Simulation summary

| formula | symmetry | case | method | result | lab value |
|---|---|---|---|---|---|
| ThSbTe | P4/nmm | - | DFT-PBEsol | elastic constant C33 124.4 GPa; elastic constant C44 35.20 GPa; isotropic Poisson ratio (VRH) 0.306; longitudinal sound velocity v_l (polycrystalline) 3.675 km s⁻¹; transverse sound velocity v_t of the polycrystalline aggregate 1.941 km s⁻¹; Debye temperature (elastic) 210.6 K | - |
| R8 Sn | - | - | DFT-PBEsol | elastic constant C33 52.69 GPa; elastic constant C44 20.18 GPa; isotropic Poisson ratio (VRH) 0.276; Vickers hardness H_V from an empirical formula 2.869 GPa; longitudinal sound velocity v_l (polycrystalline) 3.067 km s⁻¹; transverse sound velocity v_t of the polycrystalline aggregate 1.706 km s⁻¹ | Sn (I41/amd): longitudinal speed of sound 3.32 km/s (298 K), transverse speed of sound 1594 m/s (293 K); Sn (beta (white tin), I41/amd): Poisson's ratio 0.33; Sn (body-centred tetragonal, I41/amd): Knoop hardness 7 kgf/mm² |
| CdAlS₂F | P4/mmm, tetragonal | constrained to the PbAlS₂F lattice | DFT-PBEsol | elastic constant C33 167.8 GPa; elastic constant C44 23.19 GPa | - |
| wurtzite ZnTe | - | - | PBEsol+D3(BJ) | elastic constant C33 96.81 GPa; elastic constant C44 16.21 GPa; isotropic Poisson ratio (VRH) 0.337; longitudinal sound velocity v_l (polycrystalline) 3.748 km s⁻¹; transverse sound velocity v_t of the polycrystalline aggregate 1.860 km s⁻¹; Debye temperature (elastic) 205.1 K | ZnTe (F-43m): Poisson's ratio 0.3 (isotropic average of measured elastic constants), longitudinal speed of sound 3.8 km/s (298 K), Debye temperature 223 K |
| MgO | P4₂/mnm, tetragonal | constrained to the ZnO lattice | DFT-PBEsol | elastic constant C33 211.7 GPa; elastic constant C44 42.40 GPa; isotropic Poisson ratio (VRH) 0.379 | unstrained MgO (cubic, Fm-3m): Poisson's ratio 0.18 |
| Ba2SnZrO6 | P4/mmm | - | PBE+D3(BJ)-ATM | elastic constant C33 289.3 GPa; elastic constant C44 87.92 GPa | - |
| GaAl₂P₃ | P3m1, trigonal | - | DFT-PBEsol | elastic constant C33 168.9 GPa; elastic constant C44 42.25 GPa | - |
| Ga₃PAs₂ | P3m1, trigonal | - | DFT-PBE | elastic constant C33 140.8 GPa; elastic constant C44 39.11 GPa; isotropic Poisson ratio (VRH) 0.227; Vickers hardness H_V from an empirical formula 6.646 GPa; longitudinal sound velocity v_l (polycrystalline) 5.126 km s⁻¹; transverse sound velocity v_t of the polycrystalline aggregate 3.045 km s⁻¹ | - |